trigonal ordered VSSe0.5Te0.5 [P3m1] by r2SCAN+rVV10 (remark: doubtful: it includes the strain energy of another functional's geometry) → formation enthalpy -0.84 eV atom⁻¹
IrCoAl2 [P4/mmm] by DFT-PBE → formation enthalpy -0.78 eV atom⁻¹
δ-Ni2Al3 by DFT-r2SCAN → formation enthalpy -0.64 eV atom⁻¹; vs experiment: formation enthalpy = -67.5 kcal/mol (298 K)
SnPt2Te6, sheet by DFT (LDA) (remark: doubtful: it includes the strain energy of another functional's geometry) → formation enthalpy -0.15 eV atom⁻¹
monoclinic MgSiO3 [Cm] by PBE+D3(BJ) (remark: doubtful: it includes the strain energy of another functional's geometry) → formation enthalpy -2.50 eV atom⁻¹; vs experiment: MgSiO3 (enstatite, Pbca): formation enthalpy = -1548.9 kJ/mol (298 K)
monoclinic RhPt3O8 [P2/m] by MACE-MPA-0 (machine-learned potential) → formation enthalpy -0.70 eV atom⁻¹
rhombohedral Zn6GaBi [R-3m] by DFT (LDA) (remark: doubtful: it includes the strain energy of another functional's geometry) → formation enthalpy 0.18 eV atom⁻¹
rhombohedral ordered Mg0.2Cd0.2Zn0.6O [R3m] by MACE-MPA-0+D3(BJ) (machine-learned potential) → formation enthalpy -1.71 eV atom⁻¹
rhombohedral Al3B2P2As3 [R3m] by MACE-MPA-0 (machine-learned potential) → formation enthalpy -0.15 eV atom⁻¹
cubic TiSi [Fm-3m] by DFT-PBE → formation enthalpy -0.45 eV atom⁻¹; vs experiment: TiSi (Pnma): formation enthalpy = -159 kJ/mol, or -0.824 eV/atom
zinc-blende SrO by PBE+D3 → formation enthalpy -2.61 eV atom⁻¹; vs experiment: SrO (Fm-3m): formation enthalpy = -592 kJ/mol (298 K, Kubaschewski thermochemical tables)
tetragonal WSi2 by MS2 → formation enthalpy -0.21 eV atom⁻¹; vs experiment: formation enthalpy = -22 kcal/mol (C11 tetragonal)